DFT results

Ca4Sn3Te7 [R-3m]
functional: r2SCAN+rVV10
volume: 32.3 Å³/atom

Lu2SeS2 [Fddd, orthorhombic]
functional: r2SCAN+rVV10
volume: 24.6 Å³/atom

CsRhTe2 [R-3m, rhombohedral]
functional: r2SCAN+rVV10
volume: 30.4 Å³/atom

ThMo6Te8 [R-3]
functional: r2SCAN
volume: 25.2 Å³/atom

BiSb [R3m]
functional: r2SCAN+rVV10
volume: 33.2 Å³/atom

PbF3 [Cmme]
functional: r2SCAN+rVV10
volume: 14.2 Å³/atom

Hf8Cd2Al2N5 [R3m, rhombohedral]
functional: r2SCAN
volume: 15.3 Å³/atom

SrCa2CdS4 [Cmmm, orthorhombic]
functional: r2SCAN
volume: 23.4 Å³/atom

Sr2IrGa3 [P-6m2, hexagonal]
functional: r2SCAN
volume: 24.7 Å³/atom

FeTiN2 [R3m, rhombohedral]
functional: r2SCAN
volume: 9.5 Å³/atom

Ta2SbSe2 [P21/m]
functional: r2SCAN+D3
volume: 21.1 Å³/atom

GdAg8Hg15ZnB7Se32 [P-4]
functional: r2SCAN+rVV10
volume: 24.0 Å³/atom

Sc2TiWN5H [P1]
functional: r2SCAN
volume: 10.2 Å³/atom

LaNiO3 [P21/m, monoclinic]
functional: HSE06
volume: 13.2 Å³/atom
observed: LaNiO3 (R-3c): volume 11.25 Å³/atom (diffraction)

Co8Al7 [I4/mmm, tetragonal]
functional: r2SCAN
volume: 11.4 Å³/atom

Zr5CTe3 [Pnma, orthorhombic]
functional: r2SCAN
volume: 27.1 Å³/atom

ZnSiO2(OH)2 [C2, monoclinic]
functional: r2SCAN+D4
volume: 10.1 Å³/atom

Ca15PbO16 [Im-3m, cubic]
functional: HSE06
volume: 14.1 Å³/atom

Cs4Zr5O12 [P-3m1, trigonal]
functional: r2SCAN+rVV10
volume: 17.0 Å³/atom

VNiPt2 [Pmmn, orthorhombic]
functional: r2SCAN
volume: 13.4 Å³/atom

PbLa2Se4 [I-42d, tetragonal]
functional: r2SCAN+rVV10
volume: 27.0 Å³/atom

BaPd3Cu2 [P6/mmm, hexagonal]
functional: r2SCAN
volume: 18.1 Å³/atom

Ru2GaAlGe [I4mm]
functional: r2SCAN
volume: 13.8 Å³/atom

TlZr2AsSe2 [R-3m, rhombohedral]
functional: r2SCAN+rVV10
volume: 23.8 Å³/atom

Zn2GaO3F [P41, tetragonal]
functional: r2SCAN
volume: 10.9 Å³/atom

Li4TiSe4 [Pnma, orthorhombic]
functional: r2SCAN+rVV10
volume: 21.8 Å³/atom

Cs2YCuP2 [P-4m2, tetragonal]
functional: r2SCAN+rVV10
volume: 28.7 Å³/atom

GeAs2Te4 [P63mc, hexagonal]
functional: rev-vdW-DF2
volume: 28.0 Å³/atom

TlTi3S6 [C2/m, monoclinic]
functional: r2SCAN
volume: 23.5 Å³/atom

Ba26TmO26N [Imm2]
functional: r2SCAN0
volume: 20.7 Å³/atom

L12 YAl3 [Pm-3m]
functional: r2SCAN
volume: 19.1 Å³/atom

LiCa2CeSeS3 [Pnma, orthorhombic]
functional: r2SCAN
volume: 23.9 Å³/atom